formula & space group & observed & method & result \\
\hline
LiS8 & C2 & - & DFT-r2SCAN & energy of formation -0.1 eV/atom \\
PtGe & #198 & PtGe (Pnma): volume 16.08 Å³/atom (diffraction) & DFT (LDA) & volume 16 Å³/atom \\
Cd$_{2}$ZnSSe$_{2}$ & #44 & - & DFT-HSE06 & calculated smallest direct gap 1.804 eV \\
MgCu6In & P-6m2 & - & PET-OMAD-S (machine-learned potential) & bulk modulus 114 GPa \\